When a two-dimensional (2D) nanosheet of ordered Hf0.5Zr0.5O2 (No. 12) (1 layer) is calculated with PBE+D3(BJ), the conduction band minimum below the vacuum level is 3.37 eV. When a neutral Na monovacancy in ferroelectric NaNO2 (32-atom cell, from the pure elements) is calculated with SevenNet-l3i5+D3(BJ) (machine-learned potential), the energy of formation is 3.28 eV. We ran PBEsol on In3PAsSb(010) surface (No. 44) (4.4 Å film) and found that its ionization potential (IP) is 4.81 eV. When substitutional Cr on the Mo site (next to 6 Te) in ordered MoSe0.5Te1.5 (No. 156) (under -2.25% of biaxial strain in the (0001) plane, 1 in 8) is calculated with rev-vdW-DF2 (remark: doubtful), the cell parameter a is 3.362 Å, the cell parameter along the c axis is 13.98 Å, the ⟨d⟩ from the doped site to its 6 NNs is 2.636 Å and the volume change per atom is -0.412 %. We ran PBEsol on ferroelectric NbLiO3 and found that its calculated energy band gap is 3.46 eV. When NbLiO3 (R3c) is measured, the band gap is 4.0 eV (approximate). When CuPt-ordered InGaP2 (R3m) is calculated with PBE, the cell parameter a is 4.053 Å, the cell parameter along the c axis is 19.93 Å, the density ρ is 4.331 g/cm³, the ⟨dNN⟩ is 2.434 Å and the average bond length from P to its 4 closest atoms is 2.487 Å. When Co9WTa2(0001) surface (No. 166) (6.1 Å film) is calculated with PBEsol, the surface formation energy is 3.15 J m⁻². We ran r2SCAN+D3(BJ) on a neutral P monovacancy (next to 1 Ga and 3 In) in Ga2InP3 (No. 186) (36-atom cell) and found that its net magnetic moment of the simulation cell (spin only) is 0.997 μ_B and its maximum local spin moment is 0.150 μ_B. We ran HSE06@PBE on rutile HfO2(001) surface (8.0 Å film) and found that its calculated lowest direct bandgap is 4.811 eV. Experiment gives bulk HfO2 (monoclinic, P21/c) a smallest direct gap of 5.61 eV (powder, 300 K, diffuse reflectance). We ran PET-OMat-S+D3(BJ) (machine-learned potential) on InBiTe3 (No. 12) and found that its V/N is 32.1 Å^3/atom. When N substituting for O (site 3 of 3) in TiSi2O6 (C2) (1 in 24) is calculated with PBE, the calculated maximum bandgap in the neighbourhood of the Fermi energy is 2.717 eV and the calculated E_LUMO − E_HOMO is 0.583 eV. When ordered Mg0.25Zn0.75Se (No. 215) is calculated with PBEsol, the reciprocal of the direction-averaged inverse hole effective mass is 0.274 mₑ, the Hill shear modulus is 23.85 GPa, the VRH-averaged elastic modulus E is 63.25 GPa, the highest Γ-point phonon frequency of the simulation cell is 298.3 cm-1, the enthalpy of mixing ΔH_mix from the F-43m end members ZnSe and MgSe is 12.61 meV per atom and the Poisson's ratio (Voigt–Reuss–Hill average) is 0.326. We ran PBEsol on substitutional Ge on the Sb site (site 2 of 6) in GaIn2Sb3 (No. 6) (1 in 12) (remark: doubtful) and found that its energy of substitution is 0.55 eV. We ran PBEsol on TiGe2O6(001) surface (No. 5) (5.8 Å film) and found that its ⟨dNN⟩ is 1.744 Å, its film thickness (nucleus to nucleus) is 2.933 Å and its minimum interatomic distance is 1.716 Å. We ran WC on the (100) surface of ZrCuSiP (P4/nmm) (5.3 Å film) and found that its near-Fermi-level density of states (DOS, window half-width ≈ 0.2 eV) is 0.683 states/eV per atom. We ran PBE+D3(BJ) on a sheet of 1T-HfSe2 (P-3m1) (1 layer) and found that its ionization potential (IP) is 5.47 eV. We ran PBEsol on ordered In0.5Al0.5Bi(010) surface (No. 38) (9.1 Å film) and found that its near-Fermi-level density of states (DOS, window half-width ≈ 0.2 eV) is 0.630 states/eV per atom. When fcc Pd is calculated with CHGNet 0.3.0 (machine-learned potential), the V/N is 15.4 Å^3/atom. Experimentally, it has a volume of 14.71 Å³/atom (diffraction). When neutral interstitial O in AlB2-type YB2 (24-atom cell, Y-rich) is calculated with PBEsol, the energy of formation is -2.27 eV. When Cr3VTe6 (No. 148) is calculated with PET-OMat-S (machine-learned potential), the stiffness matrix element C44 is 40.91 GPa, the highest Γ-point phonon frequency of the simulation cell is 225.6 cm-1, the Poisson's ratio (Voigt–Reuss–Hill average) is 0.211, the polycrystalline P-wave velocity is 3.680 km/s, the transverse sound velocity vt of the polycrystalline aggregate is 2.227 km/s and the elastic-constant Debye temperature TD is 251.1 K. We ran PET-OMAD-S (machine-learned potential) on CdHg7Zn2Te10 (P1) and found that its Hill shear modulus is 13.46 GPa, its VRH-averaged elastic modulus E is 36.47 GPa, its highest Γ-point phonon frequency of the simulation cell is 176.3 cm-1 and its enthalpy of mixing ΔH_mix from the Cm end members Cd4ZnTe5 and Hg4ZnTe5 is 1.013 meV per atom. We ran HSE06@PBE on ordered Ge0.5Si0.5O2(110) surface (No. 20) (5.0 Å film) and found that its calculated energy band gap is 6.26 eV. When AuNiMn2Sb2(11-20) surface (No. 160) (6.4 Å film) is calculated with PBEsol (remark: doubtful: differences from other cells or methods may come from unequal k-meshes, smearings or other settings), the maximum local spin moment is 3.808 μ_B. We ran SevenNet-l3i5 (machine-learned potential) on SnMgAs2 (No. 160) and found that its Hill shear modulus is 13.38 GPa, its VRH-averaged elastic modulus E is 36.36 GPa, its stiffness matrix element C11 is 66.38 GPa, its stiffness matrix element C12 is 38.41 GPa, its stiffness matrix element C13 is 28.04 GPa and its stiffness matrix element C33 is 64.29 GPa.